DFT results

Task: estimate the r2SCAN result for hexagonal La2O3 (P-3m1).
Answer: gap slope with pressure 3.5 meV/GPa, calculated gap slope with log volume -0.40 eV, calculated least direct gap slope with log volume -0.06 eV and hydrostatic bulk modulus 116 GPa
Experiment gives it a bulk modulus of 102 GPa (powder, high-pressure X-ray diffraction).

Task: estimate the r2SCAN+rVV10 result for 2H-VS2.
Answer: largest spin moment within a sphere 0.92 μB

Task: estimate the r2SCAN result for hexagonal Sn2MnSc6 (P-62m, No. 189).
Answer: states at the Fermi level per eV per atom of its element (Sc 3d) 0.73, states at the Fermi level per eV per atom of its element (Mn 3d) 0.74, states at the Fermi level per eV per atom of its element (Sn 5s) 0.008 and states at the Fermi level per eV per atom of its element (Sn 5p) 0.28

Task: estimate the r2SCAN result for cubic GaFeRu2 (Fm-3m, No. 225).
Answer: volume 13.2 Å³/atom